{"formula": "MoWSb2", "sg": "P-3m1", "xc": "DFT (PBE)", "computed band gap E_g [eV]": 0.00}
{"formula": "Al1 Nb1 O6 Pb2", "sg": "P4/mmm", "xc": "PET-OMat-S (machine-learned potential)", "lowest optical-branch frequency at the BZ center (negative for an imaginary mode) [cm-1]": -79.20}
{"formula": "K2Sn2AsSb", "sg": "P3m1", "case": "+2% uniaxial strain along [1-100], other dimensions held", "xc": "DFT (PBE)", "strain energy [meV atom⁻¹]": 1.889, "uniaxial normal stress (compression negative) [GPa]": 0.863}
{"formula": "As2 Se2 Sn1 Te2", "sg": "R3m", "case": "lattice parameters set to SnSb2Se2Te2 values", "xc": "rev-vdW-DF2", "mean nearest-neighbor separation [Å]": 2.872, "average nearest-neighbor distance at the 6-coordinate As site [Å]": 2.959}
{"formula": "Y2GeSiO7", "sg": "Cm", "case": "-0.5% biaxial strain in the (010) plane", "xc": "HSE06@PBE", "computed direct band gap [eV]": 6.184}
{"formula": "Br3 Ca2 Cl3 Cs2", "sg": "Pmm2", "xc": "DFT (PBEsol)", "volume [Å^3/atom]": 33.3}
{"formula": "P2 Zn3", "sg": "Pn-3m", "xc": "PET-OMat-S (machine-learned potential)", "volume [Å^3/atom]": 18.7, "expt.": "P2 Zn3 (P42/nmc): volume 18.59 Å³/atom (diffraction)"}
{"formula": "Fe1 Ru1 S4", "sg": "P2/m", "case": "(010) plane strained biaxially by +0.5%", "xc": "DFT (PBEsol)", "remark": "without LO-TO splitting", "highest Γ-point phonon frequency [cm-1]": 473}
{"formula": "C6 Hf3 Nb2 Ta1", "sg": "P-3m1", "case": "(11-20) plane strained biaxially by +1.2%", "xc": "DFT (PBE)", "strain along the (11-20) plane normal [%]": -0.598}
{"formula": "ordered Mg0.5Zn0.5O", "sg": "P3m1", "xc": "DFT (PBE)", "relative total energy (P-4m2 phase taken as zero) [meV atom⁻¹]": -12.66}
{"formula": "NaLiC2", "sg": "C2/c", "xc": "DFT-LDA", "remark": "doubtful: it includes the strain energy of another functional's geometry", "ΔH_f [eV per atom]": 0.23}
{"formula": "Cu2Al2Se3Te", "sg": "C2", "case": "+1.6% uniaxial strain along [100]", "xc": "PET-OMAD-S (machine-learned potential)", "strain energy [meV atom⁻¹]": 1.032, "uniaxial normal stress (compression negative) [GPa]": 0.922}